At the PBE level, neutral interstitial N (Nᵢ) in C54 titanium disilicide (space group Fddd) (36-atom supercell at +2.4% (001) epitaxial strain) shows a maximum host-atom displacement Δr_max of 0.318 Å. According to PBE+D3(BJ), Nb3Cl8 (space group P-3m1) (remark: doubtful) has an electronic density of states near the Fermi level (within about 0.4 eV) of 0.251 states/eV per atom. At the r²SCAN level, trigonal O₉ReW₂ (space group P-3m1) shows an average volume per atom of 14 Å³ per atom. At the r²SCAN level, rhombohedral LuO₆ScY₂ (space group R3) (remark: doubtful) shows an orientationally averaged effective hole mass (harmonic average) of 2.748 m_e. At the PBEsol level, a (100)-oriented surface of orthorhombic GePd₂Si (space group Pmn2₁) (3.5 Å thick) shows an electronic density of states near the Fermi level (within about 0.2 eV) of 0.431 states/eV per atom. At the LDA level, rhombohedral Ga₂InN₃ (space group R3) shows a calculated largest gap near EF of 0.897 eV and a calculated ε(lowest unoccupied) − ε(highest occupied) of 0.897 eV. According to PBE0@PBE, a free-standing 2D crystal of 3R-molybdenum diselenide (thickness of 4 layers) (remark: doubtful) has an E_vac − E_CBM of 3.6 eV. At the r²SCAN level, a neutral Pt vacancy (VPt) in hexagonal PtRu (space group P-6m2) (36-atom supercell) shows an electronic density of states near the Fermi level (within about 0.4 eV) of 1.338 states/eV per atom. According to PBE, a thin film exposing the (001) face of indium arsenide (InAs) (about 14 Å thick, with phosphorus in place of the outermost arsenic) has an electronic density of states near the Fermi level (within about 0.2 eV) of 0.653 states/eV per atom. According to r²SCAN, monoclinic MoO₆W (space group P2₁/m) (remark: doubtful: it includes the strain energy of another functional's geometry) has an E_form of -2.1 eV/atom. At the r²SCAN level, Pb substituting for Ag (PbAg) in rhombohedral silver antimony telluride (substituted fraction x = 1/7) shows a substitution energy of -0.2 eV. At the PBE level, a (110)-oriented surface of orthorhombic Fe₂PdPt (space group Pmmm) (4.3 Å thick) (remark: doubtful: it includes the strain energy of another functional's geometry) shows a surface formation energy of 1.6 J/m². According to LDA, rutile-type ruthenium dioxide has an electronic density of states near the Fermi level (within about 0.4 eV) of 0.699 states/eV per atom. At the LDA level, a (110)-oriented surface of rock salt scandium nitride (15.8 Å thick) (remark: doubtful: it includes the strain energy of another functional's geometry) shows a surface formation energy of 3.1 J/m². At the vdW-DF-C09 level, a neutral Ti vacancy (VTi) in triclinic CNNbTi (space group P-1) (32-atom supercell) shows an electronic density of states near the Fermi level (within about 0.4 eV) of 0.314 states/eV per atom. At the PBEsol level, a (010)-oriented surface of orthorhombic Mo₂NbW (space group Cmmm) (9.0 Å thick) shows a surface formation energy of 3.1 J/m². According to PET-MAD-S 1.6 (machine-learned potential), GeSi3 (space group R3m) has an average volume per atom of 21 Å³ per atom. At the PBEsol level, a (110)-oriented surface of zinc blende ZnSe (space group F-43m) (15.9 Å thick) shows a ⟨dNN⟩ of 2.414 Å, a distance between the top and bottom atomic planes of the slab of 14.32 Å and a minimum interatomic distance of 2.380 Å. According to PET-OMAD-S (machine-learned potential), rhombohedral GeSSnTe (space group R3m) (remark: without LO-TO splitting) has an ω_max(Γ) of 202 cm⁻¹. According to rev-vdW-DF2, a free-standing 2D crystal of monoclinic NiO₃P (space group C2/m) (thickness of 2 layers) (remark: not the ground state) has a highest spin moment of any atom of 1.547 Bohr magnetons. At the PBEsol level, a (0001)-oriented surface of χ-Co₃W (4.0 Å thick) shows a surface formation energy of 3.0 J/m². At the WC level, a thin film exposing the (001) face of AgCa (thickness ≈ 14 Å) shows an electronic density of states near the Fermi level (within about 0.2 eV) of 0.623 states/eV per atom. According to MACE-MPA-0+D3(BJ) (machine-learned potential), NaC (space group Immm) has an average volume per atom of 17 Å³ per atom. In the lab, it shows a volume of 18.05 Å³/atom (diffraction). At the HSE06@PBE level, a sheet of Sn2Ge2SeTe3 (space group Pm) (1 layer) (remark: doubtful: the step to a band edge, which was taken from another method's bands, may not hold here) shows an E_vac − E_CBM of 3.4 eV. According to PET-OMAD-S (machine-learned potential), CuAu-ordered GaInP₂ (space group P-4m2) has an alloy formation enthalpy from the F-43m parent compounds InP and GaP of 21.92 meV atom⁻¹. At the LDA level, a (11-20)-oriented surface of hexagonal Ge₄LaSr (space group P6/mmm) (8.7 Å thick) shows an electronic density of states near the Fermi level (within about 0.2 eV) of 0.508 states/eV per atom. According to PBE, WMoSi4 (space group Cmme) has a unit-cell edge length a of 4.559 Å, a lattice constant b of 7.869 Å, a lattice parameter c of 9.122 Å, a volumetric mass density of 7.960 g/cm³, a ⟨dNN⟩ of 2.605 Å and a minimum interatomic distance of 2.595 Å. According to HSE06@PBE, a (010)-oriented surface of monoclinic AlAs₃Ga₃P (space group Cm) (6.0 Å thick) has an E_vac − E_CBM of 4.7 eV. According to LDA, a free-standing 2D crystal of monoclinic HfS₂Se₂Ti (space group P2/m) (1-layer slab) has a workfunction of 5.7 eV. According to PBEsol, a (100)-oriented surface of orthorhombic B₂CoFe (space group Pmn2₁) (9.0 Å thick) has a total magnetic moment per atom of 0.3 Bohr magnetons per atom. According to PBE+U, LiMnAsO4 (space group Pnma) (remark: not the ground state) has a calculated bandgap energy of 1.7 eV. At the LAK level, B substituting for C (BC) (site 4 of 4) in trigonal C₄GeSi₃ (space group P3m1) (substituted fraction x = 1/16) (remark: doubtful: it includes the strain energy of another functional's geometry) shows a substitution energy of 2.3 eV.